DFT results

DFT-r2SCAN run on Ca2Si5N8 (space group Cc) finished: mean linear CTE at 300 K = 2.5 ×10⁻⁶ K⁻¹, mean CLTE, 300 K to 1000 K = 4.0 ×10⁻⁶ K⁻¹, mean linear CTE at 300 K (full QHA) = 2.6 ×10⁻⁶ K⁻¹, average Gruneisen parameter at 300 K = 0.63, (∂P/∂T)_V at 300 K = 1.3 MPa/K, zero-point volume expansion = 0.71 % of volume
DFT-r2SCAN run on lacunar spinel GeV4S8 finished: mean linear CTE at 300 K = 11.3 ×10⁻⁶ K⁻¹, mean CLTE, 300 K to 1000 K = 12.3 ×10⁻⁶ K⁻¹, mean linear CTE at 300 K (full QHA) = 11.8 ×10⁻⁶ K⁻¹, electronic thermal expansion coefficient αel = -0.1 ×10⁻⁶ K⁻¹, average Gruneisen parameter at 300 K = 1.04, (∂P/∂T)_V at 300 K = 2.1 MPa/K
DFT-r2SCAN run on cubic Ti4ON3 (space group Pm-3m) finished: mean linear CTE at 300 K = 8.0 ×10⁻⁶ K⁻¹, mean CLTE, 300 K to 1000 K = 9.7 ×10⁻⁶ K⁻¹, mean linear CTE at 300 K (full QHA) = 8.4 ×10⁻⁶ K⁻¹, electronic thermal expansion coefficient αel = 0.1 ×10⁻⁶ K⁻¹, average Gruneisen parameter at 300 K = 1.95, (∂P/∂T)_V at 300 K = 6.6 MPa/K
r²SCAN+rVV10 run on chalcopyrite-type zinc tin antimonide finished: mean linear CTE at 300 K = 6.8 ×10⁻⁶ K⁻¹, mean CLTE, 300 K to 1000 K = 7.1 ×10⁻⁶ K⁻¹, mean linear CTE at 300 K (full QHA) = 7.0 ×10⁻⁶ K⁻¹, average Gruneisen parameter at 300 K = 0.78, (∂P/∂T)_V at 300 K = 1.0 MPa/K, zero-point volume expansion = 0.30 % of volume
r²SCAN+rVV10 run on tetragonal germanium ditelluride (space group I-42d) finished: mean linear CTE at 300 K = 9.8 ×10⁻⁶ K⁻¹, mean CLTE, 300 K to 1000 K = 9.9 ×10⁻⁶ K⁻¹, mean linear CTE at 300 K (full QHA) = 11.1 ×10⁻⁶ K⁻¹, average Gruneisen parameter at 300 K = 0.31, (∂P/∂T)_V at 300 K = 0.36 MPa/K, zero-point volume expansion = 0.10 % of volume
r²SCAN+rVV10 run on wurtzite cadmium sulfide finished: mean linear CTE at 300 K = 2.9 ×10⁻⁶ K⁻¹, mean CLTE, 300 K to 1000 K = 3.5 ×10⁻⁶ K⁻¹, mean linear CTE at 300 K (full QHA) = 3.0 ×10⁻⁶ K⁻¹, average Gruneisen parameter at 300 K = 0.35, (∂P/∂T)_V at 300 K = 0.54 MPa/K, zero-point volume expansion = 0.41 % of volume [measured: linear thermal expansion coefficient 4 10⁻⁶/K (hexagonal, 300 K), Grüneisen parameter -0.8 (wurtzite, low-temperature limit, from thermal expansion)]
DFT-r2SCAN run on kagome SnCo finished: mean linear CTE at 300 K = 11.2 ×10⁻⁶ K⁻¹, mean CLTE, 300 K to 1000 K = 11.7 ×10⁻⁶ K⁻¹, mean linear CTE at 300 K (full QHA) = 11.8 ×10⁻⁶ K⁻¹, average Gruneisen parameter at 300 K = 1.53, (∂P/∂T)_V at 300 K = 3.6 MPa/K, zero-point volume expansion = 0.44 % of volume
DFT-r2SCAN run on tetragonal HgAg2GeS4 (space group I-42m) finished: mean linear CTE at 300 K = 4.9 ×10⁻⁶ K⁻¹, mean CLTE, 300 K to 1000 K = 5.6 ×10⁻⁶ K⁻¹, mean linear CTE at 300 K (full QHA) = 5.1 ×10⁻⁶ K⁻¹, average Gruneisen parameter at 300 K = 0.53, (∂P/∂T)_V at 300 K = 0.87 MPa/K, zero-point volume expansion = 0.48 % of volume
r²SCAN+rVV10 run on 1T-titanium disulfide finished: mean linear CTE at 300 K = 21.0 ×10⁻⁶ K⁻¹, mean linear CTE at 300 K (full QHA) = 26.0 ×10⁻⁶ K⁻¹, electronic thermal expansion coefficient αel = -0.3 ×10⁻⁶ K⁻¹, average Gruneisen parameter at 300 K = 1.00, (∂P/∂T)_V at 300 K = 1.9 MPa/K, zero-point volume expansion = 0.75 % of volume [measured: linear thermal expansion coefficient 19.4 10⁻⁶/K (C6 (CdI2 type), along c, 298 K, near-stoichiometric, slightly Ti-rich)]
DFT-r2SCAN run on Gd3Ga5O12 garnet finished: mean linear CTE at 300 K = 7.1 ×10⁻⁶ K⁻¹, mean CLTE, 300 K to 1000 K = 8.4 ×10⁻⁶ K⁻¹, mean linear CTE at 300 K (full QHA) = 7.3 ×10⁻⁶ K⁻¹, average Gruneisen parameter at 300 K = 1.34, (∂P/∂T)_V at 300 K = 3.6 MPa/K, zero-point volume expansion = 0.67 % of volume [measured: linear thermal expansion coefficient 7.5 10⁻⁶/K (295 K)]
r²SCAN+rVV10 run on rhombohedral germanium telluride finished: mean linear CTE at 300 K = 14.1 ×10⁻⁶ K⁻¹, mean CLTE, 300 K to 1000 K = 14.2 ×10⁻⁶ K⁻¹, mean linear CTE at 300 K (full QHA) = 15.5 ×10⁻⁶ K⁻¹, average Gruneisen parameter at 300 K = 0.96, (∂P/∂T)_V at 300 K = 1.4 MPa/K, zero-point volume expansion = 0.23 % of volume [measured: linear thermal expansion coefficient 23 10⁻⁶/K (298 K)]
DFT-r2SCAN run on tetragonal Rh2BaB2 (space group I4/mmm) finished: mean linear CTE at 300 K = 8.8 ×10⁻⁶ K⁻¹, mean CLTE, 300 K to 1000 K = 9.7 ×10⁻⁶ K⁻¹, mean linear CTE at 300 K (full QHA) = 9.2 ×10⁻⁶ K⁻¹, average Gruneisen parameter at 300 K = 1.20, (∂P/∂T)_V at 300 K = 2.4 MPa/K, zero-point volume expansion = 0.48 % of volume